W (space group Im-3m) by DFT-PBE → volume 16.1 Å³/atom [measured: volume 15.85 Å³/atom (298 K, diffraction)]
ZnMg3O4 (space group Pm-3m), (001) in-plane biaxial strain of -1% by rigid-ion Morse (force field) → energy relative to the unstrained cell 2.024 meV/atom, mean in-plane stress, positive in tension -3.538 GPa
211 MAX phase AlTi2C by DFT-PBE → volume 14.0 Å³/atom
B2NP (space group P3m1), at p = 3 GPa by DFT-r2SCAN → change in volume -1.301 %
ZrHfCN (space group P4/mmm) by DFT-r2SCAN → formation energy -1.56 eV/atom
half-Heusler NiLuSb by DFT (LDA) → volume 19.0 Å³/atom [measured: volume 20.04 Å³/atom (diffraction)]
KTaO3 (space group Pm-3m), +2% biaxial strain in the (001) plane by PET-OMAD-S+D3(BJ) (machine-learned potential) → energy relative to the unstrained cell 14.62 meV/atom, mean in-plane stress, positive in tension 8.982 GPa
Pt (space group Fm-3m), at 6 GPa by PET-OMat-S (machine-learned potential) → volume 15.3 Å³/atom [measured: Pt (Fm-3m) at ambient pressure: volume 15.08 Å³/atom (diffraction)]
copper (space group Fm-3m), (001) in-plane biaxial strain of -1.5% by DFT-PBEsol → calculated band gap 0.00 eV [measured: unstrained Cu (Fm-3m): band gap 0 eV (a metal, no gap)]
Al3PAs2 (space group P3m1) by DFT-PBEsol → formation energy -0.47 eV/atom
ZnMg2O3 (space group I4/mmm), (001) in-plane biaxial strain of +1.5% by PBE+D3(BJ) → hole mass (harmonic mean over directions) 0.887 m_e, energy relative to the unstrained cell 3.666 meV/atom, mean in-plane stress, positive in tension 4.195 GPa
cubic boron monoarsenide, (001) in-plane biaxial strain of -1.5% by revPBE → hole mass (harmonic mean over directions) 0.230 m_e
Zn2SSe (space group P-4m2) by DFT-PBEsol (remark: without LO-TO splitting) → highest zone-center phonon 286 cm-1
rock-salt SrS (space group Fm-3m), +1% uniaxial strain along [001] by MACE-MPA-0 (machine-learned potential) → energy relative to the unstrained cell 0.842 meV/atom, uniaxial stress, positive in tension 0.946 GPa
CdK2Cl4 (space group I4/mmm) by DFT-PBEsol → electron effective mass 0.49 m_e
half-Heusler AlLiSi, at p = 7.5 GPa by DFT-PBEsol → calculated band gap 0.00 eV
Ta2WN3 (space group P-62m) by r2SCAN+SOC → resistivity times mean free path, ρλ (along c) 8.659 10⁻¹⁶ Ω m²
Pb2SnLa (space group P4/mmm) by DFT-PBE → longitudinal speed of sound in a polycrystal 2.903 km/s, transverse speed of sound in a polycrystal 1.525 km/s, elastic Debye temperature 163.8 K
TiRuRhAl (space group P4mm) by DFT-PBEsol → volume 13.7 Å³/atom
2H-carborundum (space group P63mc), at p = 20 GPa by MEAM (force field) → volume 9.6 Å³/atom [measured: SiC (P63mc) at ambient pressure: volume 10.34 Å³/atom (diffraction)]
AlBaGe (space group I41md) by DFT-PBE → density of states within about 0.2 eV of the Fermi level 0.643 states/eV per atom
C15 Rh2La (space group Fd-3m) by DFT-r2SCAN → volume 18.7 Å³/atom [measured: volume 18.63 Å³/atom (diffraction)]
VTaHfC2 (space group R3m) by DFT-r2SCAN → volume 12.5 Å³/atom
diberyllium carbide (space group Fm-3m), (001) in-plane biaxial strain of +0.8% by GW (G₀W₀@PBE) → calculated smallest direct gap 5.118 eV